Computed values

compound, symmetry, case, functional, remark, result, measured
GeSi3O8, Immm, +3% biaxial strain in the (010) plane, rigid-ion Morse (force field), without LO-TO splitting, maximum zone-center phonon frequency (no LO-TO splitting) 989 1/cm, -
Hf2Ti2N3, R3m, -, MACE-MPA-0 (machine-learned potential), -, enthalpy of formation -1.54 eV per atom, -
TaNb2N3, P-6m2, +1.5% biaxial strain in the (0001) plane, LDA, -, V/N 10.7 A^3/atom, -
BiMoN3, P4mm, -, PBE, -, D_calc 7.771 g/cm³; mean distance to the closest neighbouring atom 1.985 Å; lattice constant a 3.872 Å; unit-cell parameter c 4.946 Å; mean bond length between the Bi site and its 4 nearest neighbours 2.370 Å, -
O6Si2Ti, C2, "(100) in-plane biaxial strain of +1%, no out-of-plane cell relaxation", PBEsol, doubtful, electron effective mass 5.00 m_e, -
ordered Ba0.5Ca0.5TiO3, P4/mmm, "[110], [001] shear strain component = +5.4%", r2SCAN+D3(BJ)-ATM, -, theoretical energy gap 2.17 eV, -
Bi5SbSe9, -, sheet, LAK, doubtful, E_vac − E_CBM 4.60 eV, -
InO7ScZn4, P6_3/mmc, -, SevenNet-0 (machine-learned potential), -, lowest ω_opt(Γ) (< 0 if imaginary) 25.82 1/cm, -
ordered W0.5Mo0.5, Cmmm, -, PBEsol, -, DOS within ~0.2 eV of EF 0.532 states/eV per atom; mean Fermi velocity ⟨vF⟩ 7.882 10⁵ m/s, -
Cu6MoS8Sn, Pm, "biaxial ε∥ = -0.5%, (001) plane", PET-MAD-S 1.6 (machine-learned potential), -, strain energy per atom 0.336 meV/atom; direction-averaged in-plane stress σip (positive for tension) -0.577 GPa, -
AsGePZn, I2_12_12_1, -1% [010] uniaxial strain, HSE06@PBE, -, theoretical energy gap 1.30 eV, -
ordered Mg0.75Zn0.25O, Cmmm, -2.4% axial strain along [010] at fixed cross-section, LAK, -, electron effective mass 0.33 m_e, -
ordered Na0.5Li0.5Ta0.5Nb0.5S3, R3, -, PBEsol, -, theoretical energy gap 0.76 eV, -
wurtzite ZnS, P63mc, started as wurtzite, GW (G₀W₀@PBE), -, theoretical energy gap 3.22 eV, "band gap = 3.91 eV (2H, 2 K, gap at Gamma)"
O4SiTi, Cmmm, "biaxial ε∥ = -3%, (001) plane", LDA, -, strain energy per atom 27.49 meV/atom; direction-averaged in-plane stress σip (positive for tension) -16.75 GPa, -
Fe2Ni3Pt3, Pmm2, -, PET-OMat-S (machine-learned potential), -, Voigt–Reuss–Hill shear modulus 85.12 GPa; Hill Young's modulus EH 213.4 GPa; polycrystalline Poisson's ratio ν (Hill average) 0.254; vL (polycrystal) 4.317 km/s; transverse elastic wave velocity in the polycrystal 2.481 km/s; θD from elastic constants 347.9 K, -
O6PbSn2Sr, Pmm2, -, PBEsol, -, electron effective mass 0.25 m_e, -
Ba2O9PbSn3, P4/mmm, +2% [100] uniaxial strain, PBEsol, -, "theoretical direct gap Eg,dir 1.233 eV", -
InB2N3, P63/mcm, -, rev-vdW-DF2, -, V/N 12.2 A^3/atom, -
HgSbNI2, Amm2, -, rev-vdW-DF2, -, V/N 32.8 A^3/atom, -
CdI2, -, "nanosheet, under an in-plane biaxial strain of +1%", PBE, -, ionization potential (IP) 6.48 eV, -
ordered GaAs0.5Sb0.5, P3m1, in the In2AsSb lattice, HSEsol, -, theoretical energy gap 0.00 eV, "unstrained GaAs0.5Sb0.5 (alloy, F-43m): band gap = 0.81 eV"
Hf2N2O, I4/mmm, -, optB86b-vdW, doubtful, electron effective mass 0.33 m_e, -
Ge6Si5Zr, C2, -, PBEsol, -, V/N 22.5 A^3/atom, -
CdGeP2, R3m, -, LDA, -, V/N 22.2 A^3/atom, CdGeP2 (I-42d): volume = 22.15 Å³/atom (diffraction)
C6Cu, P6/mmm, -, LDA, -, enthalpy of formation 0.44 eV per atom, -
h-BN, -, +1.6% axial strain along [1-100] at fixed cross-section, rev-vdW-DF2, -, strain energy per atom 6.004 meV/atom; uniaxial normal stress (compression negative) 13.60 GPa, -
AgI6K2Lu, Fm-3m, -, r²SCAN, -, "theoretical direct gap Eg,dir 2.874 eV", -
Si5GeN8, Pm, -, HSE06+D3(BJ), -, theoretical energy gap 5.48 eV, -
HfGeO4, Pmmm, -, PBE0@PBE, -, "theoretical direct gap Eg,dir 3.413 eV", -
beta-GaN, -, in the AlN lattice, PBE0, -, "theoretical direct gap Eg,dir 4.151 eV", "unstrained GaN (zincblende, F-43m): band gap = 3.23 eV (direct, modulated photoreflectance)"
Bi2GeSb2Te7, P3m1, "biaxial ε∥ = +1%, (0001) plane", rev-vdW-DF2, -, strain energy per atom 1.283 meV/atom; direction-averaged in-plane stress σip (positive for tension) 0.650 GPa, -